First-principles data

Calculations on rhombohedral lithium lead oxide (Li8PbO6) in R-3, rhombohedral with DFT (PBEsol) yield a calculated widest gap near the Fermi level of 2.544 eV and a calculated gap between filled and empty levels of 2.544 eV.

With DFT (r2SCAN), we obtain for Lu substituting for Y in Na3CaYSe4 in P-43m (1 in 4) a calculated widest gap near the Fermi level of 3.046 eV and a calculated gap between filled and empty levels of 3.046 eV.

Calculations on the neutral O_{i} defect in stishovite (SiO2) in P4_2/mnm, tetragonal (24-atom simulation cell) with DFT (PBE) yield a calculated widest gap near the Fermi level of 5.065 eV and a calculated gap between filled and empty levels of 5.065 eV. In the lab, undoped SiO2 (P42/mnm) shows an optical gap of 8.75 eV (single crystal, 290 K, optical absorption threshold).

With PBE0, we obtain for the As_{S} defect (site 3 of 3) in monoclinic Lu4S5O in C2, monoclinic (doped with 5% arsenic) (remark: doubtful) a calculated widest gap near the Fermi level of 2.212 eV.

Calculations on tetragonal Zr2GeSiO8 in I-4, tetragonal with HSE06@PBE yield a calculated widest gap near the Fermi level of 6.361 eV and a calculated gap between filled and empty levels of 6.361 eV.

Calculations on In6PAs5 in Cm with HSEsol yield a calculated widest gap near the Fermi level of 0.442 eV and a calculated gap between filled and empty levels of 0.442 eV.

With r2SCAN+D3(BJ)-ATM, we obtain for the Be_{B} defect in zinc-blende BSb (on 1 of 16 sublattice sites) a calculated widest gap near the Fermi level of 0.757 eV and a calculated gap between filled and empty levels of 0.000 eV.

Calculations on the P_{O} defect (site 1 of 4) in monoclinic yttrium tantalum niobium oxide (Y2TaNbO8) in C2, monoclinic (on 1 of 16 sublattice sites) with HSE06@PBE yield a calculated widest gap near the Fermi level of 1.766 eV, a calculated gap between filled and empty levels of 1.444 eV, a net spin moment of the cell of 1 μB and a largest spin moment on one atom of 0.268 μB.

With r2SCAN0, we obtain for trigonal Ga3SbAs2 in P3m1, trigonal a calculated widest gap near the Fermi level of 1.056 eV and a calculated gap between filled and empty levels of 1.056 eV.

Calculations on Pb2ZrTiO6 in Imm2 with DFT (PBEsol) yield a calculated widest gap near the Fermi level of 2.398 eV and a calculated gap between filled and empty levels of 2.398 eV.

With B3LYP, we obtain for the Fe_{Pd} defect (site 2 of 2) in orthorhombic rubidium palladium selenide (Rb2Pd3Se4) in Fddd, orthorhombic (on 1 of 12 sublattice sites) (remark: doubtful: the cell, or its vacuum, may be too small for this result) a calculated widest gap near the Fermi level of 2.169 eV and a calculated gap between filled and empty levels of 2.169 eV.

Calculations on the neutral Vac_{Se} defect (site 4 of 4) in orthorhombic ordered W0.25Mo0.75Se2 in Pmm2, orthorhombic (24-atom simulation cell) with HSE06@PBE yield a calculated widest gap near the Fermi level of 1.039 eV and a calculated gap between filled and empty levels of 1.039 eV.